LiTiCoSn intermetallic in F4̄3m by DD-r²SCANH => calculated band gap 1.39 eV
Cd₄SSe₂Te in P4/mmm by MACE-MPA-0 (machine-learned potential) (remark: without LO-TO splitting) => top optical phonon 232 cm⁻¹
ScMnGe (scandium manganese germanide) in P4/nmm by SevenNet-l3i5 (machine-learned potential) => elastic constant C44 30.74 GPa, Poisson's ratio (Hill average) 0.344, longitudinal speed of sound in a polycrystal 4.905 km/s, transverse speed of sound in a polycrystal 2.390 km/s, elastic Debye temperature 311.3 K
Ge2W in I4/mmm by PBEsol => energy of formation -0.03 eV per atom
NbCo₂ intermetallic in P6₃/mmc, under uniaxial strain of -0.5% in the [0001] direction by PBEsol => volume 12.2 Å³ per atom [measured: unstrained NbCo2 (Fd-3m): volume 12.95 Å³/atom (diffraction)]
InFe₅S₈ (indium iron sulfide) in C2/m by vdW-DF2 => density of states within about 0.4 eV of the Fermi level 0.766 states/eV per atom, spin polarisation near the Fermi level -16.42 %, largest spin moment on one atom 0.866 μB
1T'-tantalum(IV) telluride in C2/m, under 1.5 GPa by BEEF-vdW => density of states within about 0.2 eV of the Fermi level 0.375 states/eV per atom
LaMnSiN in P4/nmm by r²SCAN (remark: doubtful) => bulk modulus 113 GPa
Ta₅WNb₆ intermetallic in Immm by r²SCAN+rVV10 => volume 17.7 Å³ per atom
monoclinic tetrathiafulvalene (C₆H₄S₄), +1.5% isotropic strain within the (001) plane by r²SCANh => calculated smallest direct gap 2.169 eV
Ga4GeSe3 in P2/c by r²SCAN => calculated band gap 0.00 eV
Cu₄MnSi₂S₇ in C2 by PBEsol => volume 17.4 Å³ per atom
Zr5Al3 in I4/mcm by PET-OMat-S (machine-learned potential) => volume 20.7 Å³ per atom
Hg₅SSeTe₃ in R3m by PBEsol => calculated band gap 0.00 eV
half-Heusler TiNiGe, [111] axis strained by +2.4%, remaining dimensions unchanged by HSE06 => mean electron mass 0.65 electron masses
AlGa₃Se₄Te₂ in Cm by PBEsol => hole mass (harmonic mean over directions) 0.731 m_e